Computed values

Crystal  Symmetry  Functional  Remark  Total magnetic moment per atom [μB/atom]  expt.
LuCo3B2  No. 191  LAK  in its own antiferromagnetic order  0.0  -
ScOs2  No. 194  vdW-DF3-opt2  -  0.0  -
C15 ScCo2  -  PBE  -  0.6  -
EuB6  Pm-3m  optB88-vdW  -  1.0  saturation moment per atom = 1 μB (cubic hexaboride)
olivine LiFePO4  -  B3LYP  in its own antiferromagnetic order  0.0  saturation moment per atom = 0.6286 μB (orthorhombic olivine, single crystal, in a saturating field, 5 K, pulsed-field magnetization)
EuRu4Sb12  Im-3  HSE06  -  0.4  saturation moment per atom = 0.429 μB (filled skutterudite, single crystal, printed per Eu)
Co2B  No. 140  revPBE+D3  -  0.6  saturation moment per atom = 0.507 μB (Al2Cu type, bulk magnetic measurements)
cubic KCoF3  -  vdW-DF2  in its own antiferromagnetic order  0.0  -
Pd2Si  P-62m  vdW-DF3-opt2  -  0.0  -
cubic Laves phase LaPt2  -  RPBE  -  0.0  -
RuO2  No. 136  BLYP  -  0.0  -
Pd2HfIn  Fm-3m  LDA  -  0.0  -
CeRu2Si2  I4/mmm  PBE  in its own antiferromagnetic order  0.0  -
FeSi-type CoSi  -  vdW-DF3-opt2  -  0.0  -
GdPt2  Fd-3m  HSEsol  in its own antiferromagnetic order  0.0  net moment = 2.33 μB/atom (roughly, by magnetic measurements)
KV4O10  No. 63  B3LYP  -  0.1  -
delta-TiH2  Fm-3m  optB88-vdW  -  0.0  -
T′-Nd2CuO4  No. 139  B3LYP  in its own antiferromagnetic order; 4f moments left out  0.0  -
corundum-type V2O3  -  optB86b-vdW  in its own antiferromagnetic order  0.0  -
Nb  -  PBE0  -  0.0  -
C15 ZrZn2  No. 227  vdW-DF3-opt2  -  0.3  saturation moment per atom = 0.0567 μB (low temperature)
VMoO5  No. 85  PBE0  in its own antiferromagnetic order  0.0  -
B2 HfRh  -  PBE0  -  0.2  -
rhombohedral BiFeO3  -  revPBE  in its own antiferromagnetic order  0.0  BiFeO3 (perovskite): saturation moment per atom = 0.01 μB (in a saturating field, 5 K, weak ferromagnetism of canted antiferromagnet, epitaxial film, SQUID magnetometry)